Computed values

Ta2Ru3Ni3 (Pmmm)
functional: PET-OMat-S (machine-learned potential)
remark: without LO-TO splitting
highest phonon wavenumber at q = 0 (without LO–TO splitting): 236 1/cm

GeMgO₆Ti₂ (R3)
functional: r²SCAN
remark: without LO-TO splitting
highest phonon wavenumber at q = 0 (without LO–TO splitting): 737 1/cm

S₂W, atomically thin sheet, +2% in-plane biaxial strain
functional: PBE
remark: without LO-TO splitting
highest phonon wavenumber at q = 0 (without LO–TO splitting): 410 1/cm

Ge₂SSe (Pmm2)
functional: PBE
remark: without LO-TO splitting
highest phonon wavenumber at q = 0 (without LO–TO splitting): 220 1/cm

hcp Cu (P6₃/mmc), -1.2% isotropic strain within the (112̄0) plane
functional: ADP (force field)
remark: without LO-TO splitting
highest phonon wavenumber at q = 0 (without LO–TO splitting): 276 1/cm

B2 MoW, -1.5% strain applied along the [111] axis
functional: EAM (force field)
remark: without LO-TO splitting
highest phonon wavenumber at q = 0 (without LO–TO splitting): 212 1/cm

InN, +2.4% isotropic strain within the (0001) plane
functional: PET-OMat-S (machine-learned potential)
remark: without LO-TO splitting
highest phonon wavenumber at q = 0 (without LO–TO splitting): 519 1/cm
expt.: InN (F-43m): highest zone-centre phonon = 457 cm⁻¹ (film, Raman scattering)

MoTaN2 (P63/mmc)
functional: MACE-MPA-0 (machine-learned potential)
remark: without LO-TO splitting
highest phonon wavenumber at q = 0 (without LO–TO splitting): 523 1/cm

Mg2ScPO2 (I4/mmm)
functional: SevenNet-l3i5 (machine-learned potential)
remark: without LO-TO splitting
highest phonon wavenumber at q = 0 (without LO–TO splitting): 453 1/cm

O₈Ti₂VW (Pmmm)
functional: SevenNet-0 (machine-learned potential)
remark: doubtful: it relaxed to a cell whose proportions differ from the given one's by over 8%; without LO-TO splitting
highest phonon wavenumber at q = 0 (without LO–TO splitting): 746 1/cm

Nb₂VW₃ (Cmmm)
functional: SevenNet-0 (machine-learned potential)
remark: without LO-TO splitting
highest phonon wavenumber at q = 0 (without LO–TO splitting): 222 1/cm

C₂NbTa (P6̄m2)
functional: PET-OMat-S (machine-learned potential)
remark: without LO-TO splitting
highest phonon wavenumber at q = 0 (without LO–TO splitting): 651 1/cm

stannite Cu₂GeHgS₄, +1.5% isotropic strain within the (001) plane
functional: r²SCAN
remark: without LO-TO splitting
highest phonon wavenumber at q = 0 (without LO–TO splitting): 366 1/cm

PtSiZn (F4̄3m)
functional: SevenNet-l3i5 (machine-learned potential)
remark: without LO-TO splitting
highest phonon wavenumber at q = 0 (without LO–TO splitting): 185 1/cm

O₄TiV (I4̄m2)
functional: PET-OMat-S (machine-learned potential)
remark: without LO-TO splitting
highest phonon wavenumber at q = 0 (without LO–TO splitting): 594 1/cm

AsLi₂MgO₈PSr (P3)
functional: MACE-MPA-0 (machine-learned potential)
remark: without LO-TO splitting
highest phonon wavenumber at q = 0 (without LO–TO splitting): 1013 1/cm

CdNa₂Se₂ (Ibam)
functional: PBEsol
remark: without LO-TO splitting
highest phonon wavenumber at q = 0 (without LO–TO splitting): 201 1/cm

H4MgZnO4 (C2/m), +1.5% uniaxial strain along [010], other dimensions held
functional: PBE+D3(BJ)
remark: without LO-TO splitting
highest phonon wavenumber at q = 0 (without LO–TO splitting): 3704 1/cm

FeMnO₆Ti₂ (R3)
functional: MACE-MPA-0 (machine-learned potential)
remark: not the ground state; without LO-TO splitting
highest phonon wavenumber at q = 0 (without LO–TO splitting): 730 1/cm

HfNb₂O₉Sr₃ (P3̄m1)
functional: SevenNet-l3i5 (machine-learned potential)
remark: without LO-TO splitting
highest phonon wavenumber at q = 0 (without LO–TO splitting): 771 1/cm

B2 CuPd (Pm-3m)
functional: AM05
remark: without LO-TO splitting
highest phonon wavenumber at q = 0 (without LO–TO splitting): 233 1/cm

Al₂In₂PSb₃ (Pmm2)
functional: PBEsol
remark: without LO-TO splitting
highest phonon wavenumber at q = 0 (without LO–TO splitting): 384 1/cm

RuTi (Pm3̄m), lattice parameters set to ZrRu values
functional: PBE
remark: without LO-TO splitting
highest phonon wavenumber at q = 0 (without LO–TO splitting): 119 1/cm

K2PdCl4 (P4/mmm), -0.75% biaxial strain in the (001) plane
functional: r²SCAN
remark: without LO-TO splitting
highest phonon wavenumber at q = 0 (without LO–TO splitting): 325 1/cm
expt.: unstrained K2PdCl4 (P4/mmm): highest zone-centre phonon = 336 cm⁻¹ (vibrational spectroscopy)